{"formula": "Mo2Cr3Fe", "sg": "R-3m, #166", "case": "at 8 GPa", "xc": "SCAN", "volume [Å³ per atom]": 12}
{"formula": "CsRb2LaI6", "sg": "R3, #146", "xc": "DFT-HSE06", "volume [Å³ per atom]": 58}
{"formula": "SrAuIn2Ge", "sg": "I4mm", "case": "-0.5% uniaxial strain along [110]", "xc": "DFT-HSE06", "volume [Å³ per atom]": 25}
{"formula": "Cd3Hg3S2Se4", "sg": "P3m1, #156", "xc": "Stillinger-Weber (force field)", "volume [Å³ per atom]": 27}
{"formula": "wurtzite CdSe", "sg": "P6_3mc, #186", "xc": "DFT-r2SCAN", "volume [Å³ per atom]": 29, "measured": "volume = 28.05 Å³/atom (diffraction)"}
{"formula": "CeSH", "sg": "P63/mmc", "xc": "DFT-r2SCAN", "volume [Å³ per atom]": 17}
{"formula": "Mo2P3", "sg": "P-6m2, #187", "xc": "PET-MAD-S 1.6 (machine-learned potential)", "volume [Å³ per atom]": 15}
{"formula": "Ta2Al3Co3", "sg": "C222, #21", "xc": "DFT-PBEsol", "volume [Å³ per atom]": 14}
{"formula": "Co2ZrGe2", "sg": "I4/mmm, #139", "xc": "DFT-HSE06", "volume [Å³ per atom]": 14}
{"formula": "ScAgZnSn", "sg": "Pmmm", "xc": "DFT-HSE06", "volume [Å³ per atom]": 19}
{"formula": "O", "sg": "P4_2/mnm, #136", "xc": "r²SCAN+D3(BJ)", "remark": "doubtful: two programs disagree under rVV10", "volume [Å³ per atom]": 18}
{"formula": "ordered Rb0.5Cs0.5ScSe2", "sg": "P-6m2, #187", "xc": "DFT (LDA)", "volume [Å³ per atom]": 27}
{"formula": "ordered ZnGaSnSb2.5As0.5", "sg": "C2, #5", "xc": "DFT (LDA)", "volume [Å³ per atom]": 28}
{"formula": "ordered Zr2Ge0.5Si0.5", "sg": "I422, #97", "xc": "HISS", "volume [Å³ per atom]": 20}
{"formula": "cubic Laves phase LaIr2", "xc": "AM05+U", "volume [Å³ per atom]": 18, "measured": "volume = 18.92 Å³/atom (diffraction)"}
{"formula": "Ga2Al5P4Sb3", "sg": "R3m, #160", "xc": "PET-MAD-S 1.6 (machine-learned potential)", "volume [Å³ per atom]": 24}